Calculated properties

AuNb₃ (Pm3̄n, No. 223) by TPSS (remark: doubtful: it includes the strain energy of another functional's geometry) => E_f -0.10 eV per atom
MoNb (Pm3̄m, No. 221) by optB88-vdW => E_f -0.13 eV per atom
1T-TiSSe (P3m1) by DFT-LDA => mean density of states in a window of roughly ±0.2 eV centred on EF 0.275 states/eV per atom, mean Fermi velocity ⟨vF⟩ 3.951 10⁵ m/s
ZnSiO₃ (Imm2, No. 44), -1% biaxial strain parallel to (010) by GGA-PBEsol => average electron effective mass 0.34 m_e
MoW₃Nb₄ (Pm, No. 6) by PET-MAD-S 1.6 (machine-learned potential) (remark: without LO-TO splitting) => ω_max(Γ) 205 1/cm
rock-salt AgCl by GGA-PBE => average electron effective mass 0.27 m_e; vs measured: electron mass = 0.43 m_e (polaron mass, cyclotron resonance)
α-TeO₂, under biaxial strain of +1.6% in the (001) plane, other dimensions fixed by GGA-PBEsol => theoretical smallest direct gap 2.743 eV; vs measured: unstrained TeO2 (alpha-TeO2 (paratellurite), P41212): smallest direct gap = 3.79 eV (powder, diffuse reflectance spectroscopy)
bcc Co by r2SCAN meta-GGA => magnetic moment per atom 1.92 μ_B/atom; vs measured: saturation moment per atom = 1.41 μB (bcc)
CaSc2Si2O8 (P-3c1) by rigid-ion Morse (force field) => cell volume per atom 14.7 A^3/atom
TiZrPb₂O₆ (P4mm, No. 99), -2% biaxial strain parallel to (100) by GGA-PBEsol (remark: without LO-TO splitting) => ω_max(Γ) 785 1/cm
rock-salt AlAs (Fm3̄m, No. 225) by GGA-PBEsol => theoretical density 4.669 g/cm^3, mean distance to the closest neighbouring atom 2.627 Å, lattice constant a 5.253 Å, shortest Al–X distance (X any atom) 2.627 Å; vs measured: AlAs (zincblende, F-43m): density = 3.76 g/cm³
hexagonal Na₃Sb (P6₃/mmc, No. 194) by PET-OMAD-S (machine-learned potential) (remark: without LO-TO splitting) => ω_max(Γ) 197 1/cm
Bi5Sb3S12 (Pm) by r2SCAN meta-GGA => theoretical density 5.752 g/cm^3, mean distance to the closest neighbouring atom 2.590 Å, lattice constant a 11.21 Å, lattice parameter b 3.947 Å, unit-cell edge length c 11.71 Å, β (conventional cell) 90.29 °
Nb₂SnPbO₆ (P4/mmm, No. 123), +0.8% biaxial strain parallel to (100) by MACE-MPA-0 (machine-learned potential) => cell volume per atom 14.1 A^3/atom
SnAu₃ (P6̄m2, No. 187), at 7.5 GPa by DFT-LDA => lattice constant a 2.953 Å, unit-cell edge length c 9.334 Å, theoretical density 16.72 g/cm^3, mean distance to the closest neighbouring atom 2.861 Å, d_min(Sn–first shell) 2.948 Å, largest Sn–ligand distance in the first coordination shell 2.953 Å
ScInPI (P4mm, No. 99) by rev-vdW-DF2 => cell volume per atom 29.9 A^3/atom
hexagonal diamond Si (P6₃/mmc, No. 194), uniaxially strained by +2.4% along [0001], zero transverse strain by modified Tersoff (force field) => strain energy 7.239 meV/atom, longitudinal stress in uniaxial tension (+) or compression (−) 4.736 GPa
LuSi₂NbO₈ (I4̄m2, No. 119), +3% biaxial strain parallel to (001) by GGA-PBEsol => strain perpendicular to the (001) plane -1.535 %
GaB5N4P2 (Cm) by PBE+D3(BJ) => E_f -0.32 eV per atom
NbSiC₂ (P3m1, No. 156), uniaxial strain ε = -1.5% along [11̄00] by GGA-PBEsol => mean density of states in a window of roughly ±0.4 eV centred on EF 0.409 states/eV per atom, strain energy 2.513 meV/atom, longitudinal stress in uniaxial tension (+) or compression (−) -4.197 GPa
ZrTiO4 (P2/c), +2.4% biaxial strain in the (001) plane by GGA-PBEsol => cell volume per atom 13.0 A^3/atom
Al₂TiLa₃O₉ (P4/mmm, No. 123), +1% biaxial strain parallel to (001) by GGA-PBEsol => cell volume per atom 11.4 A^3/atom
ScInO₃ (Cm, No. 8), with the lattice vectors of InGaO₃ by DFT-LDA => theoretical bandgap 2.24 eV
ZnAl (Cmmm) by rev-vdW-DF2 (remark: doubtful: it includes the strain energy of another functional's geometry) => E_f 0.08 eV per atom